Simulation summary

- CaPb2SnTe4 (space group P2/m, No. 10), ε_[001] = +2.4%, uniaxial: optPBE-vdW volume 35.1 Å³ per atom
- ordered Hf0.5Zr0.5S1.5Te0.5 (space group Cm, No. 8), +1.5% biaxial strain parallel to (100): vdW-DF2 volume 28.4 Å³ per atom
- TiCo7 (space group Fm-3m, No. 225): MACE-MPA-0 (machine-learned potential) volume 11.4 Å³ per atom
- Cr3Si (space group Fm-3m, No. 225), ε_[001] = -0.8%, uniaxial: r²SCAN-L (remark: doubtful) volume 11.7 Å³ per atom; vs measured: unstrained Cr3Si (Pm-3n): volume = 11.81 Å³/atom (diffraction)
- AuCuIn4 (space group P4/mmm, No. 123): HSE06 volume 22.5 Å³ per atom
- ordered Cd0.875Zn0.125Se (space group P3m1, No. 156): PBEsol volume 27.4 Å³ per atom
- ordered CuIn0.5Ga0.5Te2 (space group I-42m, No. 121): r²SCAN volume 28.8 Å³ per atom
- LiZn2ScSe4 (space group I-42m, No. 121), P = 1.5 GPa: r²SCAN volume 23.6 Å³ per atom
- SrNiCu2 (space group R-3m, No. 166): mBEEF volume 19.2 Å³ per atom
- MgPd3Cu2 (space group P-3m1): r²SCAN volume 13.8 Å³ per atom
- zinc-blende BeS, -1% biaxial strain parallel to (111): WC volume 14.0 Å³ per atom
- Sn2ZrF8 (space group C2/m), -2.4% biaxial strain in the (001) plane: rVV10 volume 16.9 Å³ per atom
- rhombohedral GdOF: PBEsol volume 13.6 Å³ per atom
- Ca4PAsBr2 (space group P2/m, No. 10): mBEEF volume 28.6 Å³ per atom
- AlB2-type TaB2 (space group P6/mmm): HSE06 volume 9.1 Å³ per atom; vs measured: volume = 8.90 Å³/atom (diffraction)
- MoSe2 (space group P4_2/mnm, No. 136): SCAN volume 21.3 Å³ per atom